First-principles data

| Crystal | Space group | System | Functional | Remark | Result | lab value |
|---|---|---|---|---|---|---|
| SnSbAs₂ | R3m, rhombohedral | Bi incorporated on the Sn sublattice (BiSn), 25% Bi | r²SCAN+rVV10 | - | lattice constant a 3.946 Å; c-axis lattice parameter 23.77 Å; mean dopant–neighbour distance over the 3 closest atoms 2.744 Å; atomic volume change ΔΩ/Ω0 4.774 % | - |
| CsGaO₂ | C2/m, monoclinic | - | HSE06 | - | lattice constant a 3.210 Å; c-axis lattice parameter 19.66 Å; calculated density 6.659 g cm⁻³; average distance from each atom to its closest neighbor 2.311 Å; average distance from Ga to its 6 nearest neighbors 2.099 Å | - |
| Cr3Si-type Mo₃Si | - | In incorporated on the Si sublattice (InSi), 12.5% In | r²SCAN | - | lattice constant a 4.911 Å; mean dopant–neighbour distance over the 12 closest atoms 2.813 Å; atomic volume change ΔΩ/Ω0 1.628 % | - |
| HfTiTe₄ | P2/m, monoclinic | Y incorporated on the Hf sublattice (YHf), 1 in 4 | r²SCAN+D3(BJ) | - | lattice constant a 6.614 Å; unit cell dimension b 3.923 Å; c-axis lattice parameter 6.801 Å; mean dopant–neighbour distance over the 6 closest atoms 2.994 Å; atomic volume change ΔΩ/Ω0 1.762 % | - |
| zircon-type ScVO₄ | I4₁/amd, tetragonal | Sn incorporated on the Sc sublattice (Sn_Sc), 1 in 6 | r²SCAN | - | lattice constant a 6.785 Å; c-axis lattice parameter 6.163 Å; mean dopant–neighbour distance over the 8 closest atoms 2.268 Å; atomic volume change ΔΩ/Ω0 0.895 % | - |
| NbV₂ | P6₃/mmc, hexagonal | Mo incorporated on the vanadium sublattice (Mo_V) (6-fold site), 4.17% Mo | r²SCAN | - | lattice constant a 5.113 Å; c-axis lattice parameter 8.034 Å; mean dopant–neighbour distance over the 6 closest atoms 2.525 Å; atomic volume change ΔΩ/Ω0 0.559 % | - |
| KNaAl2Si2 | P4mm | - | r²SCAN | - | lattice constant a 4.171 Å; c-axis lattice parameter 8.038 Å | - |
| NiAl₂ | I4/mmm, tetragonal | Si incorporated on the Al sublattice (SiAl) (10-fold site), 1 in 20 | r²SCAN | - | lattice constant a 3.989 Å; c-axis lattice parameter 11.13 Å; mean dopant–neighbour distance over the 10 closest atoms 2.647 Å; atomic volume change ΔΩ/Ω0 -0.881 % | - |
| TaWS2Se2 | R3m | - | r²SCAN+D3(BJ) | - | lattice constant a 3.310 Å; c-axis lattice parameter 37.70 Å | - |
| SrRh₂ | P6₃/mmc, hexagonal | Ag incorporated on the Rh sublattice (AgRh) (site 1 of 2), 4.17% Ag | r²SCAN | - | lattice constant a 5.431 Å; c-axis lattice parameter 8.976 Å; mean dopant–neighbour distance over the 6 closest atoms 2.833 Å; atomic volume change ΔΩ/Ω0 0.862 % | - |
| Ta4Ir5 | I4/mmm | Ag substituting for Ir (next to 6 Ir and 6 Ta), 1 in 15 | r²SCAN | - | lattice constant a 8.507 Å; c-axis lattice parameter 3.944 Å; mean dopant–neighbour distance over the 12 closest atoms 2.820 Å; atomic volume change ΔΩ/Ω0 0.572 % | - |
| Au₃In₃Sn₂ | - | slab model of the (110) surface, about 10 Å thick ({110} on the underlying tetragonal axes) | PBEsol | - | lattice constant a 4.744 Å; unit cell dimension b 15.87 Å; average distance from each atom to its closest neighbor 2.938 Å; thickness between the outermost atoms 7.820 Å | - |
| Ca₂MgRh₂ | C2/m, monoclinic | - | PBEsol | - | lattice constant a 9.561 Å; unit cell dimension b 5.741 Å; c-axis lattice parameter 4.222 Å; calculated density 4.952 g cm⁻³; average distance from each atom to its closest neighbor 2.767 Å; average distance from Rh to its 3 nearest neighbors 2.621 Å | - |
| ZnO | F4̄3m, cubic | Pb incorporated on the Zn sublattice (PbZn), 1 in 16 | r²SCAN | - | lattice constant a 4.607 Å; mean dopant–neighbour distance over the 4 closest atoms 2.315 Å; atomic volume change ΔΩ/Ω0 3.641 % | - |
| ilmenite NiTiO₃ | - | Mo incorporated on the Ni sublattice (MoNi), 1 in 8 | r²SCAN | not the ground state | lattice constant a 5.042 Å; c-axis lattice parameter 13.84 Å; mean dopant–neighbour distance over the 6 closest atoms 2.090 Å; atomic volume change ΔΩ/Ω0 1.545 % | - |
| Ti₂ZnSb₃ | P4̄m2, tetragonal | Au incorporated on the Zn sublattice (AuZn), 1 in 4 | r²SCAN | - | lattice constant a 3.841 Å; c-axis lattice parameter 8.285 Å; mean dopant–neighbour distance over the 8 closest atoms 2.851 Å; atomic volume change ΔΩ/Ω0 0.863 % | - |
| Ba3Cr2O8 | R-3m | - | PBEsol | - | lattice constant a 5.684 Å; c-axis lattice parameter 21.21 Å | a = 5.73, c = 21.368 Å (hexagonal (rhombohedral) high-temperature phase, 200 K, hexagonal setting, neutron powder diffraction) |
| NbRh | Pmma, orthorhombic | - | r²SCAN | - | lattice constant a 13.68 Å; unit cell dimension b 2.840 Å; c-axis lattice parameter 4.833 Å | - |
| MnPtCu₂ | P4/mmm, tetragonal | Co incorporated on the Pt sublattice (CoPt), 1 in 8 | r²SCAN | - | lattice constant a 3.734 Å; c-axis lattice parameter 3.761 Å; mean dopant–neighbour distance over the 12 closest atoms 2.604 Å; atomic volume change ΔΩ/Ω0 -1.210 % | - |
| kesterite Cu₂ZnSnSe₄ | - | Sc incorporated on the Sn sublattice (ScSn), 1 in 5 | r²SCAN | - | lattice constant a 5.695 Å; c-axis lattice parameter 11.37 Å; mean dopant–neighbour distance over the 4 closest atoms 2.575 Å; atomic volume change ΔΩ/Ω0 -0.242 % | - |
| SrAu₂ZnGa | I4̄m2, tetragonal | - | r²SCAN | - | lattice constant a 4.369 Å; c-axis lattice parameter 11.29 Å; calculated density 9.508 g cm⁻³; average distance from each atom to its closest neighbor 2.763 Å; minimum atomic pair distance r_min 2.605 Å | - |
| Co5Ag3 | P3m1 | Au substituting for Ag (site 2 of 3), 16.7% Au | r²SCAN | - | lattice constant a 2.663 Å; c-axis lattice parameter 17.53 Å; mean dopant–neighbour distance over the 12 closest atoms 2.790 Å; atomic volume change ΔΩ/Ω0 0.534 % | - |
| LaAu₂GaSi | P4/nmm, tetragonal | - | r²SCAN | - | lattice constant a 4.371 Å; c-axis lattice parameter 10.56 Å; calculated density 10.38 g cm⁻³; average distance from each atom to its closest neighbor 2.682 Å; minimum atomic pair distance r_min 2.444 Å | - |
| Y3In3TiS8 | R-3m | - | r²SCAN | - | lattice constant a 7.748 Å; c-axis lattice parameter 22.23 Å | - |